Computed values

r²SCAN gives Pt4RhTa [No. 12] a reflectance trough wavelength of 400 nm and a reflectivity at the bottom of the spectral dip of 56 %.
r2SCAN+rVV10 shifted to the HSE06 gap predicts that Ga4Se3S [No. 186] has a RI at 589 nm (polarization ⊥ c) of 2.82 and a refractive index along the c axis at 589 nm of 2.89. When Ga4Se3S (alloy, P-6m2) is measured, the refractive index is 2.78 (in the basal plane, 300 K, near-normal reflectance).
r²SCAN predicts that YCaSe2F [No. 129] has a mean Bader atomic volume of calcium of 13.1 Å^3, a mean Bader atomic volume of yttrium of 15.5 Å^3, a mean Bader atomic volume of selenium of 36.0 Å^3 and a mean Bader atomic volume of fluorine of 13.3 Å^3.
r²SCAN gives SrLiGe2 [No. 62] (remark: metallic, and in good metals electrons carry most of the heat) a ratio of bulk modulus to shear modulus of 1.35, a speed of sound (longitudinal) of 4.45 km s⁻¹, a transverse speed of sound of 2.72 km s⁻¹, a v_m of 3.00 km s⁻¹, a Debye temperature of 313 K and a glass limit of κ_lat of 0.68 W m-1 K-1.
r²SCAN gives GaPaV2O8 [Cmmm] a T_N of 16 K, a magnetic transition temperature from mean-field theory (MFT) of 157 K, a Curie-Weiss temperature θ_CW of -136 K, a magnon bandwidth W of 41 meV, a max. magnon speed of 17 km s⁻¹ and a minimum spin-wave velocity of 7.3 km s⁻¹.
r²SCAN predicts that HfO2 [No. 18] has a CBM effective mass of 0.86 mₑ.
r²SCAN gives Dy2Mo3O10(SeO3)2·H2O [No. 11] (remark: 4f levels left out) a convex hull distance ΔE_hull of 0.0 meV/atom and a ρ of 5.11 g/cm³.
r²SCAN predicts that ZnCuLa [No. 62] has an imaginary part of the interband dielectric function at 0.5 eV of 118, an imaginary part of the interband dielectric function at 0.75 eV of 73, an imaginary part of the interband dielectric function at 1 eV of 49, an imaginary part of the interband dielectric function at 1.25 eV of 30, an imaginary part of the interband dielectric function at 1.5 eV of 21 and an imaginary part of the interband dielectric function at 2 eV of 16.
r²SCAN gives Sc2Sr3O5Se [No. 123] a bulk modulus (K) of 85.9 GPa.
r²SCAN gives the Mössbauer signal from 121Sb nuclei in Ti5Sb8 [No. 98] an average isomer shift relative to InSb of -0.35 mm/s.
r²SCAN gives Pd5Zr [No. 12] a ρλ along the worst axis of 22.2 ×10⁻¹⁶ Ω m².
r2SCAN+rVV10 gives PbSrLi2I6 [No. 146] a Pb 6s orbital occupancy per atom of 2.0, a mean energy of the filled lead 6s states measured from the valence band edge of -6.86 eV, a Pb 6p orbital occupancy per atom of 1.5, an I 5p orbital occupancy per atom of 5.6 and a mean energy of the filled iodine 5p states measured from the valence band edge of -1.44 eV.